Simulation summary

We ran PBE+D3(BJ) on PtVHfSe₆ in #156 ((112̄0) in-plane biaxial strain of -1%) and found that its magnetic moment is 0.1 μ_B/atom. When SrCoOTe in Cmcm is calculated with PBEsol, the volume per atom is 21 Å^3/atom. When WCuS₄ in #2 is calculated with LDA, the heat of formation is -0.6 eV/atom. Experiment gives LiH (Fm-3m) a bulk modulus of 32.4 GPa. When B1 LiH is calculated with PBE, the bulk modulus K is 37 GPa. We ran LDA on NbWMo2S8 in Cm (at 4.5 GPa) (remark: doubtful) and found that its electronic density of states near the Fermi level (within about 0.4 eV) is 0.235 states/eV per atom. We ran PBEsol on Zr₂SrBaO₆ in #225 and found that its heat of formation is -3.4 eV/atom. When Ge₁₁C in #156 (+1.6% biaxial strain parallel to (0001), zero out-of-plane strain) is calculated with r2SCAN, the electronic density of states near the Fermi level (within about 0.4 eV) is 0.074 states/eV per atom, the E_strained − E_unstrained is 5.990 meV per atom and the mean in-plane stress σ_∥ (positive = tensile) is 2.876 GPa. We ran PBEsol on TiHfO₄ in #30 ((001) in-plane biaxial strain of +1.2%) and found that its volume per atom is 11 Å^3/atom. When Bi₂LaLi in #129 (+0.75% [110] uniaxial strain) is calculated with PBE (remark: doubtful), the electronic density of states near the Fermi level (within about 0.2 eV) is 0.331 states/eV per atom. When CsSnI2Br (alloy, Pm-3m) is measured, the band gap is 1.37 eV (film, optical absorption onset). We ran LDA on CsSnI2Br perovskite in P4/mmm (-1% uniaxial strain along [100]) (remark: doubtful: the gap is so narrow that the bands may be crossed or inverted) and found that its theoretical smallest valence-to-conduction band gap at the same k-point is 0.048 eV. When Y₄N₃F₃ in #5 is calculated with PBEsol, the reciprocal of the direction-averaged inverse hole effective mass is 2.314 m0. We ran SCAN on NbRb₃O₈ in #121 (at the lattice parameters of K₃NbO₈) and found that its theoretical smallest valence-to-conduction band gap at the same k-point is 3.631 eV.